formula & space group & system & functional & remark & result & expt. \\
\hline
SiGe & No. 156 & - & GFN1-xTB (tight binding) & - & bulk modulus 77 GPa & - \\
Ba$_3$SrMo$_4$O$_{16}$ & No. 1 & +1.5% biaxial strain in the (010) plane & r2SCAN meta-GGA & - & volume 16.5 Å³/atom & - \\
AlB$_3$N$_3$Sb & No. 25 & - & MACE-MPA-0 (machine-learned potential) & doubtful: it includes the strain energy of another functional's geometry & formation energy -0.19 eV/atom & - \\
CuAu-ordered InGaSb$_2$ & - & - & B3LYP & doubtful: the run may have ended in a false, metastable or unconverged electronic or spin state & theoretical band gap 0.43 eV & Ga0.5In0.5Sb (alloy, F-43m): band gap = 0.34 eV \\
GeSe & - & sheet & HSE06@PBE & - & electron affinity 3.22 eV & - \\
Sr$_2$TiRuO$_6$ & No. 127 & - & GGA-PBE & - & density 5.678 g/cm³; mean distance to the nearest neighbour 2.102 Å; lattice constant a 5.551 Å; lattice constant c 7.977 Å & - \\
MgO & P42/mnm & - & rigid-ion Morse (force field) & - & volume 12.6 Å³/atom & MgO (Fm-3m): volume = 9.35 Å³/atom (300 K, diffraction) \\
Pb$_2$YInSe$_5$ & No. 36 & - & r2SCAN meta-GGA & - & electron effective mass 0.26 m_e & - \\
TiV$_2$MoN$_4$ & No. 156 & P3m1 order with 4% unlike pairs & GGA-PBE & doubtful: it includes the strain energy of another functional's geometry & formation energy -0.97 eV/atom & - \\
ScGaAlInO6 & R3 & -1.5% uniaxial strain along [0001] & DFT-LDA & - & lattice constant a 5.133 Å; lattice constant c 13.39 Å; density 5.745 g/cm³; mean distance to the nearest neighbour 1.941 Å; shortest distance from O to its first shell of neighbours 1.897 Å; longest distance from O to its first shell of neighbours 2.271 Å & - \\
In$_5$GaS$_6$ & - & 2D sheet & HSE06@PBE & - & theoretical smallest direct gap 2.660 eV & - \\
HfWO$_5$ & No. 31 & - & GGA-PBE & - & formation energy -2.61 eV/atom & - \\
alpha-CuInSe$_2$ & - & - & HSE06 hybrid DFT & - & theoretical band gap 0.74 eV & band gap = 1.04 eV (chalcopyrite, single crystal, 300 K, spectroscopic ellipsometry) \\
rock salt HfC & - & -0.5% biaxial strain in the (110) plane & GGA-PBEsol & - & density of states within about 0.2 eV of the Fermi level 0.144 states/eV per atom; energy relative to the unstrained cell 1.074 meV/atom; mean in-plane stress, positive in tension -2.842 GPa & - \\
TiO2-II & Pbcn & +1% uniaxial strain along [001], other dimensions held & PBEsol0 & - & theoretical smallest direct gap 4.926 eV & unstrained TiO2 (anatase, I41/amd): smallest direct gap = 3.5 eV \\
Y$_2$InHf$_2$N$_5$ & No. 166 & - & r2SCAN meta-GGA & doubtful: it includes the strain energy of another functional's geometry & formation energy -1.64 eV/atom & - \\
Ta$_4$OSe$_7$ & No. 156 & - & GGA-PBEsol & doubtful: it includes the strain energy of another functional's geometry & formation energy -0.95 eV/atom & - \\
In$_2$AlAs$_3$ & No. 156 & - & GW (G0W0 from PBE) & - & theoretical band gap 0.84 eV & - \\
SiGe$_5$P$_8$ & No. 6 & - & PET-MAD-S 1.6 (machine-learned potential) & - & formation energy 0.20 eV/atom & - \\
AlB2-type ScB$_2$ & No. 191 & - & r2SCAN meta-GGA & - & lowest optical phonon at the zone centre (negative if imaginary) 417.9 cm⁻¹ & - \\
SnGeSi$_4$ & No. 44 & - & GGA-PBEsol & - & lattice constant a 3.987 Å; lattice constant b 3.993 Å; lattice constant c 17.02 Å; density 3.721 g/cm³; mean distance to the nearest neighbour 2.420 Å & - \\
ScLuAl$_2$O$_6$ & No. 14 & - & SevenNet-0 (machine-learned potential) & - & formation energy -3.16 eV/atom & - \\
MnFePtNi & Pmm2 & - & PET-OMat-S (machine-learned potential) & - & bulk modulus 135 GPa & - \\
In$_4$SbAs$_3$ & No. 38 & - & PET-OMat-S (machine-learned potential) & - & volume 31.4 Å³/atom & - \\
TaNbO$_5$ & No. 25 & +2% biaxial strain in the (001) plane & GGA-PBEsol & - & theoretical band gap 1.37 eV & - \\
MnCoS2 & R-3m & -2% uniaxial strain along [0001] & GGA-PBEsol & - & lattice constant a 3.442 Å; lattice constant c 15.66 Å; density 5.521 g/cm³; mean distance to the nearest neighbour 2.345 Å; shortest distance from S to its first shell of neighbours 2.310 Å; longest distance from S to its first shell of neighbours 2.449 Å & - \\
Ti$_3$Ag & No. 221 & - & GGA-PBE & doubtful & magnetic moment 0.23 μB/atom & - \\
hexagonal delafossite CuScO$_2$ & - & -2% biaxial strain in the (0001) plane & GGA-PBE & doubtful & hole mass (harmonic mean over directions) 1.838 m_e & - \\
In$_5$AsSb$_4$ & No. 123 & - & DFT-LDA & - & volume 24.4 Å³/atom & - \\
demicheleite-(I) (BiSI) & - & - & DFT-LDA & - & electron effective mass 0.26 m_e & - \\
MnBi$_2$Te$_4$ & No. 166 & +4.5% uniaxial strain along [11-20], other dimensions held & PET-OMat-S+D3(BJ) (machine-learned potential) & not the ground state & energy relative to the unstrained cell 12.00 meV/atom; uniaxial stress, positive in tension 2.643 GPa & - \\
Li$_2$TaSbO$_6$ & No. 148 & - & GGA-PBE & without LO-TO splitting & highest zone-center phonon 823 cm-1 & - \\